Calculated properties

1. Cs$_{2}$Ag$_{2}$TiS$_{4}$ in C222: HSE06 formation energy per atom -1.15 eV per atom
2. Mn3Ge in P63/mmc: r²SCAN electronic density of states near the Fermi level (within about 0.2 eV) 0.720 states/eV per atom, spin polarization near the Fermi level -28.55 %, highest spin magnetic moment among all atomic sites 3.581 μB [experimental value: ordered moment = 2.2 μB (hexagonal, breathing kagome, for Mn, 10 K, polarized neutron diffraction)]
3. ordered K$_{0.5}$Na$_{0.5}$SnCl$_{3}$ in R3: r²SCAN hole effective mass (harmonic mean over directions) 1.229 m0
4. BeIn$_{2}$SnAs$_{2}$P$_{2}$ in C2: r²SCAN average volume per atom 23.9 A^3/atom
5. ZrPtGe in F-43m, (001) biaxial strain, ε = -1.5%: PET-OMat-S (machine-learned potential) average volume per atom 19.7 A^3/atom [experimental value: unstrained ZrPtGe (Pnma): volume = 16.91 Å³/atom (295 K, diffraction)]
6. CaNi$_{3}$ZnAl in P2/m: AM05 average volume per atom 14.6 A^3/atom
7. AgGa2Zn5 in I4/mmm: PET-MAD-S 1.6 (machine-learned potential) formation energy per atom 0.03 eV per atom
8. Li$_{2}$LaS$_{3}$ in P-3m1: PBEsol average volume per atom 19.8 A^3/atom
9. ordered CdS$_{0.25}$Se$_{0.75}$ in R3m, under biaxial strain of +2% in the (0001) plane, other dimensions fixed: Stillinger-Weber (force field) (remark: without LO-TO splitting) highest-frequency Γ mode without LO–TO splitting 346 cm^-1
10. NiAs-type magnesium telluride in P6$_{3}$/mmc, (11-20) biaxial strain, ε = +3%: r²SCAN frequency of the lowest Γ-point optical mode (negative values denote imaginary frequencies) 82.99 cm^-1, one-third of the trace of the high-frequency dielectric tensor 7.580, mean long-wavelength refractive index 2.753
11. Li2ZnScInSe4S in Cm: PET-OMat-S+D3(BJ) (machine-learned potential) transverse wave speed c$_{T}$ in a polycrystalline solid 1.778 km/s, Debye temperature from elastic constants 206.2 K
12. MgPb$_{4}$S$_{5}$ in Immm: PBEsol formation energy per atom -0.71 eV per atom